Q: What does r2SCAN+rVV10 give for the indium sulfide InS in C2/m (remark: without LO-TO splitting)?
A: The highest zone-center phonon is 302 cm-1.
Experimentally, InS (Pnnm) has a highest zone-centre phonon of 317.6 cm⁻¹ (single crystal, 300 K, Raman scattering).

Task: estimate the r2SCAN result for La₄Si₂O₇S₃ in I4₁/amd.
Answer: mean phonon frequency (La) 126 cm-1, mean phonon frequency (Si) 578 cm-1, mean phonon frequency (O) 470 cm-1 and mean phonon frequency (S) 206 cm-1

Task: estimate the r2SCAN result for the gold rhodium sulfide AuRhS₂ in C2/c.
Answer: mean on site force constant (Au) 104 N/m, mean on site force constant (Rh) 284 N/m and mean on site force constant (S) 204 N/m

Q: What does r2SCAN give for the magnesium hafnium oxide Mg₆HfO₈ in Fm3̄m?
A: The highest phonon frequency is 703 cm-1, the mean phonon frequency is 371 cm-1, the Debye temperature of the mean phonon frequency is 711 K, the widest phonon gap is 62 cm-1, the zero point energy is 68.9 meV/atom and the isochoric specific heat at 298 K is 0.628 J/(g K).

Task: estimate the r2SCAN result for LaCoSi3 in I4mm.
Answer: plasma energy 3.8 eV, root mean square Fermi speed 0.50 ×10⁶ m/s, states of both spins at Fermi level 0.37 per eV per atom, electron phonon coupling lambda 0.39, transport electron phonon coupling 0.39 and phonon energy below which half of the transport coupling lies 25 meV

Task: estimate the r2SCAN result for Ni2HfSb in P63/mmc.
Answer: rms displacement along one axis at 0 K (Ni) 0.044 Å, rms displacement along one axis at 0 K (Hf) 0.031 Å and rms displacement along one axis at 0 K (Sb) 0.034 Å

Task: estimate the r2SCAN+U result for the silver copper iron oxide AgCuFe₂O₄ in P6̄m2 (remark: without LO-TO splitting).
Answer: highest zone-center phonon 707 cm-1

Task: estimate the r2SCAN result for Ruddlesden-Popper SrSm₂Al₂O₇ (remark: without LO-TO splitting).
Answer: highest zone-center phonon 721 cm-1

Q: What does r2SCAN+U and HSE06 give for the hafnium vanadium oxide HfV₃O₉ in Cc?
A: The strongest infrared line is 725 cm-1, the strongest infrared line's intensity is 2539 km/mol, the total infrared intensity is 22374 km/mol and the highest polar longitudinal frequency is 1026 cm-1.

Task: estimate the r2SCAN+rVV10 result for Laves phase KBi₂.
Answer: rms displacement along one axis at 0 K (K) 0.071 Å and rms displacement along one axis at 0 K (Bi) 0.041 Å

Task: estimate the r2SCAN + SOC result for holes in the valence band of Ni2In-type CaH₂.
Answer: highest power factor over relaxation time (300 K) 4.5 ×10¹⁰ W/(m K² s), highest power factor over relaxation time (600 K) 11 ×10¹⁰ W/(m K² s) and highest power factor over relaxation time (900 K) 19 ×10¹⁰ W/(m K² s)

Task: estimate the r2SCAN result for intermetallic TiMnCoSn in F4̄3m (600 K).
Answer: frequency below which heat is carried (50%) 54 cm-1 and frequency below which heat is carried (90%) 147 cm-1

Task: estimate the r2SCAN + SOC result for holes in the valence band of Y₄TiO₄Se₄ in C2/m (remark: The undoped crystal's own electrons and holes change the coefficient by 10 μV/K or more up to 10¹⁸ per cm³ at 600 K and up to 10²⁰ at 900 K, and the second set's often at heavier doping and lower temperature too. Those values, of which some even have their sign reversed, hang on the gap, and on giving electrons and holes the same relaxation time. r2SCAN usually makes a gap too narrow. HSE06 gives these bands a gap of 1.18 eV).
Answer: highest power factor over relaxation time (300 K) 19 ×10¹⁰ W/(m K² s), highest power factor over relaxation time (600 K) 38 ×10¹⁰ W/(m K² s) and highest power factor over relaxation time (900 K) 46 ×10¹⁰ W/(m K² s)

Q: What does HSE06 give for the N 1s photoelectron line of Ag₃NSeO₃ in R3c?
A: The binding energy from the valence band top is 395.78 eV.

Task: estimate the r2SCAN+U result for the strontium zinc cobalt fluoride SrZnCoF₆ in P3̄1c.
Answer: rms displacement along one axis at 298 K (Sr) 0.099 Å, rms displacement along one axis at 298 K (Zn) 0.099 Å, rms displacement along one axis at 298 K (Co) 0.098 Å and rms displacement along one axis at 298 K (F) 0.131 Å

Task: estimate the r2SCAN and r2SCAN+rVV10 result for the cadmium zinc selenide Cd₂ZnSe₃ in Imm2.
Answer: largest Pockels coefficient 4.01 pm/V, largest n3r 67.0 pm/V and largest n3r over the permittivity along the field 6.85 pm/V

Task: estimate the r2SCAN+U+rVV10 result for Tl2Ni(H2P2O7)2·2H2O in P-1.
Answer: nearest neighbours (H–O) 0.98 Å, nearest neighbours (P–O) 1.50 Å, nearest neighbours (Ni–O) 2.04 Å and nearest neighbours (Tl–O) 2.82 Å

Task: estimate the HSE06 + SOC result for mobile electrons in cubic TiP₂O₇ in Pa3̄.
Answer: Seebeck coefficient at 600 K (doping 1e+18 per cm³) -720 μV/K, Seebeck coefficient at 600 K (doping 1e+19 per cm³) -522 μV/K, Seebeck coefficient at 600 K (doping 1e+20 per cm³) -325 μV/K and Seebeck coefficient at 600 K (doping 1e+21 per cm³) -138 μV/K

Q: What does r2SCAN give for intermetallic Li₂PdGa in F4̄3m?
A: The vibrational free energy (50 K) is 43 meV/atom, the vibrational free energy (100 K) is 40 meV/atom, the vibrational free energy (200 K) is 25 meV/atom, the vibrational free energy (298 K) is 0.0 meV/atom, the vibrational free energy (600 K) is -117 meV/atom and the vibrational free energy (1000 K) is -330 meV/atom.

Q: What does r2SCAN + SOC give for holes in the valence band of calcium indium oxide Ca₂In₂O₅ in Ima2?
A: The Seebeck coefficient at 600 K (doping 1e+18 per cm³) is 619 μV/K, the Seebeck coefficient at 600 K (doping 1e+19 per cm³) is 421 μV/K, the Seebeck coefficient at 600 K (doping 1e+20 per cm³) is 223 μV/K and the Seebeck coefficient at 600 K (doping 1e+21 per cm³) is 48 μV/K.

Task: estimate the r2SCAN+U result for the magnesium cobalt gallium oxide MgCoGaO₄ in P4₁22.
Answer: rms displacement at 298 K (O, c) 0.064 Å and rms displacement at 298 K (O, perpendicular to c) 0.063 Å

Task: estimate the r2SCAN+U result for mikasaite (Fe₂(SO₄)₃).
Answer: rms displacement along one axis at 298 K (Fe) 0.078 Å, rms displacement along one axis at 298 K (S) 0.077 Å and rms displacement along one axis at 298 K (O) 0.114 Å

Q: What does r2SCAN+U give for Fe₂(PO₄)₃ in R3̄c (remark: without LO-TO splitting)?
A: The highest zone-center phonon is 1062 cm-1.

Task: estimate the r2SCAN+rVV10 result for C₁₄H₁₂Co₃N₂O₁₂ in P1̄.
Answer: rms displacement at 298 K (N, a) 0.104 Å, rms displacement at 298 K (N, b) 0.121 Å, rms displacement at 298 K (N, c) 0.085 Å, rms displacement at 298 K (H, a) 0.153 Å, rms displacement at 298 K (H, b) 0.195 Å and rms displacement at 298 K (H, c) 0.165 Å